We ran r2SCAN on the hexagonal YNiSn(10-10) surface (P-62m, no. 189) (terminated by half a layer of YNiSn over Sn) and found that its tensile surface stress averaged over directions is 1.2 N/m. When a Ga-site vacancy in inverse spinel MgGa2O4 (Imma, no. 74) (Wyckoff site 4a, (x, y, z) = (0, 0, 0), atomic chemical potentials minimizing the defect formation energy) is calculated with r2SCAN with HSE06 band edges, the formation energy with Fermi level at valence band top (charge +3) is 4.81 eV, the formation energy with Fermi level at valence band top (charge -2) is 9.27 eV and the formation energy with Fermi level at valence band top (charge -3) is 12.28 eV. When a self-trapped electron in FeSbS (P21/c) is calculated with r2SCAN (remark: no self-trapped carrier was found), the trapping energy is 0.00 eV. When a complex of a Hf-for-Al substitution and a Zn-for-Al substitution in α-Al2O3 (R-3c, no. 167) is calculated with PBE0 (remark: Hf_Al–Zn_Al(-2) is lower with its parts further apart), the binding energy (positive if they attract) (Hf_Al(-1) + Zn_Al(-1) → Hf_Al–Zn_Al(-2)) is -0.05 eV. We ran r2SCAN on a neutral Ge-site vacancy in hexagonal Sc5Ge3 (P6_3/mcm, no. 193) (Ge-rich) and found that its unrelaxed formation energy is 3.76 eV. We ran r2SCAN on the rock-salt NaH(210) surface (terminated by NaH over NaH) and found that its filled surface states above valence top is 0.11 eV and its tensile surface stress averaged over directions is 0.2 N/m. When a Li-for-Mg substitution in orthorhombic ordered MgGe0.5Si0.5N2 (Pmn2_1, no. 31) is calculated with r2SCAN with HSE06 band edges (remark: further charges may be stable), the emission width at 300 K (electron capture at charge 0) is 0.52 eV. We ran r2SCAN+rVV10 with HSE06 band edges on a N-for-Se substitution in monoclinic AgInTeSe (Cc, no. 9) and found that its transition level above valence band (0/-1) is 0.04 eV and its transition level below conduction band (0/-1) is 0.88 eV. We ran r2SCAN+U on a random alloy of NiTi0.5Mn0.5O3 (R-3) and found that its volume is 9.8 Å³ per atom. We ran r2SCAN with HSE06 band edges on Ga vacancy in Ga2AlN3 (Imm2) (in the growth that favours it most) and found that its formation energy with Fermi level at valence band top (charge +3) is 4.83 eV, its formation energy with Fermi level at valence band top (charge +2) is 5.96 eV, its formation energy with Fermi level at valence band top (charge +1) is 6.14 eV, its formation energy with Fermi level at valence band top (charge 0) is 6.96 eV, its formation energy with Fermi level at valence band top (charge -1) is 8.80 eV and its formation energy with Fermi level at valence band top (charge -2) is 10.97 eV. We ran HSE06 on the hexagonal BaO(10-10) surface (P6_3/mmc, no. 194) (terminated by BaO over BaO, from the bulk band edges) and found that its ionization energy is 3.65 eV. When BaO (Fm-3m) is measured, the ionisation energy is 5 eV (photoemission threshold). When cubic Zn4B6O13 (I-43m, no. 217) is calculated with r2SCAN, the theoretical band gap is 4.10 eV. Experiment gives it a band gap of 5.71 eV (UV cutoff edge in transmission). When Mg on Y's site in Y2Te3 (R-3m) (in the growth that favours it most) is calculated with r2SCAN+rVV10 with HSE06 band edges, the formation energy with Fermi level at valence band top (charge +1) is 1.94 eV, the formation energy with Fermi level at valence band top (charge 0) is 1.40 eV and the formation energy with Fermi level at valence band top (charge -1) is 1.45 eV. When a neutral Al-site vacancy in orthorhombic Ba3Al2Sn2 (Immm, no. 71) (Al-rich) is calculated with r2SCAN, the unrelaxed formation energy is 1.62 eV. When a neutral Mn vacancy in Mn3Co20B6 (Fm-3m) (site 4a at 0 0 0, Mn-rich) is calculated with r2SCAN, the unrelaxed formation energy is 1.97 eV and the change of net moment is -1.4 μB. When the rhombohedral Fe7Co(10-11) surface (R-3m, no. 166) (terminated by half a layer of Fe over Fe, Fe, Fe and Co) is calculated with r2SCAN, the tensile surface stress averaged over directions is 2.8 N/m.